Measurements on ZrTiO4 (orthorhombic alpha-PbO2 type, disordered, Pbcn) find a formation enthalpy of -3.481 eV/atom (powder, 298 K, oxide-melt solution calorimetry with tabulated oxide enthalpies). According to PBE, zirconium titanate (space group Pmc21) has a heat of formation of -3.18 eV per atom.
Experimentally, FeSe2 (Pnnm) has a formation enthalpy of -108.7 kJ/mol (powder, 298.15 K, assessed thermochemical data). At the PBEsol level, iron diselenide (space group Pa-3) shows a heat of formation of -0.45 eV per atom.
At the PBE+D3(BJ) level, Bi2InSbTe6 (space group Pm) shows a heat of formation of -0.20 eV per atom.
At the PET-OMat-S (machine-learned potential) level, SnSi3C2Ge2 (space group R3m) shows a heat of formation of 0.38 eV per atom.
At the LDA level, tungsten triselenide (space group P4/ncc) (remark: doubtful: it includes the strain energy of another functional's geometry) shows a heat of formation of -0.03 eV per atom.
According to PBE, Ta2VC3 (space group P-3m1) has a heat of formation of -0.57 eV per atom.
At the optB88-vdW level, a 2D slab of NbSnPtSe4S2 shows a heat of formation of -0.43 eV per atom.
According to r2SCAN, W2Te3S (space group Cm) (remark: doubtful: it includes the strain energy of another functional's geometry) has a heat of formation of -0.26 eV per atom.